Simulation summary

At the optB86b-vdW level, Hf1 Te3 (P21/m) shows a V/N of 29 Å3/atom.

According to r2SCAN, ZnAuF3 (P21/m) has a V/N of 14 Å3/atom.

According to r2SCAN+rVV10, As3 Nb1 O3 (P-1) (without spin polarization) has a V/N of 17 Å3/atom.

At the r2SCAN level, Au1 In1 O4 Zn2 (R-3m) shows a V/N of 13 Å3/atom.

According to r2SCAN, TaWC2 (P63/mmc) has a V/N of 11 Å3/atom.

At the r2SCAN+U+rVV10 level, F7 Si1 V1 (C2/c) shows a V/N of 12 Å3/atom.

According to r2SCAN+rVV10, Fe3 Se5 Ta1 (P21/m) has a V/N of 21 Å3/atom.

According to r2SCAN+rVV10, Mo2 P2 Sb3 (P1) has a V/N of 22 Å3/atom.

At the r2SCAN level, O13 Sn4 Ta3 Y1 (P1) shows a V/N of 15 Å3/atom.

At the r2SCAN level, B1 Pd1 Sc1 (Pmmm) shows a V/N of 13 Å3/atom.

According to r2SCAN, Li3C2I (R3m) has a V/N of 19 Å3/atom.

According to r2SCAN, Be1 Mo1 N4 W1 Zn1 (P3m1) has a V/N of 10 Å3/atom.

According to PBEsol, Co4 Ga1 Lu4 Tl3 (Pmm2) has a V/N of 19 Å3/atom.

According to r2SCAN, SrSi9 (R-3m) has a V/N of 21 Å3/atom.

At the r2SCAN level, Nb1 Si2 Zr1 (P21/c) shows a V/N of 17 Å3/atom.

According to r2SCAN, Fe5 Pd1 Sb4 (Cm) has a V/N of 18 Å3/atom.

At the r2SCAN+U+rVV10 level, Ni2 O12 Sb1 Sc5 (I212121) shows a V/N of 11 Å3/atom.

According to r2SCAN+U, Co1 La2 O6 Sr1 (P21/c) has a V/N of 14 Å3/atom.

At the r2SCAN level, Hf5 Mn1 Sb3 (P63/mcm) shows a V/N of 20 Å3/atom.

According to r2SCAN, Cd2 Hg1 O3 (R-3m) has a V/N of 15 Å3/atom.

At the r2SCAN+U+rVV10 level, Ga2TiO4Se (Ibam) shows a V/N of 13 Å3/atom.

According to r2SCAN+rVV10, Hf2 Te5 (P21/m) has a V/N of 32 Å3/atom.

Experimentally, Sb1 Zn1 (Pbca) has a volume of 24.41 Å³/atom (diffraction). At the r2SCAN+D4 level, Sb1 Zn1 (R-3m) shows a V/N of 28 Å3/atom.

According to r2SCAN, Ba4 Ir1 O8 (P3121) has a V/N of 16 Å3/atom.

According to r2SCAN, Zr2Mn3Bi (P63/mmc) has a V/N of 19 Å3/atom.

According to r2SCAN, Al2 La1 O6 Pr1 (R32) has a V/N of 11 Å3/atom.

At the r2SCAN+rVV10 level, Cu1 La4 O1 P4 (C2/m) shows a V/N of 23 Å3/atom.

At the PBEsol level, Ni1 Sb2 Sc3 Zr3 (P-62m) shows a V/N of 21 Å3/atom.

When Fe3 O8 Sr2 Y1 (P4/mmm) is measured, the volume is 12.52 Å³/atom (diffraction). According to r2SCAN+U, Fe3 O8 Sr2 Y1 (P4/mmm) has a V/N of 12 Å3/atom.

According to r2SCAN+rVV10, Co1 Mo1 P5 Pd3 (P4/nmm) has a V/N of 15 Å3/atom.

At the r2SCAN+U level, BaPbCr2O5 (P4/mmm) shows a V/N of 14 Å3/atom.

At the r2SCAN+rVV10 level, GaNbTe3 (C2/m) shows a V/N of 29 Å3/atom.